At the optB86b-vdW level, AlB2-type CrB$_2$ shows an elastic constant C$_{33}$ of 442 GPa, an elastic constant C$_{44}$ of 153 GPa and an elastic constant C$_{66}$ of 236 GPa. Experiment gives it a C33 of 343.3 GPa (single crystal, 300 K, rectangular parallelepiped resonance), a C44 of 143.1 GPa (single crystal, 300 K, rectangular parallelepiped resonance) and a C66 of 233.2 GPa (single crystal, 300 K, rectangular parallelepiped resonance).
According to HSE06+D3, eskolaite (Cr$_2$O$_3$) has an elastic constant C$_{33}$ of 379 GPa, an elastic constant C$_{44}$ of 168 GPa and an elastic constant C$_{66}$ of 115 GPa. When Cr2O3 (R-3c) is measured, the C33 is 362 GPa (single crystal) and the C44 is 159 GPa (eskolaite, 298 K).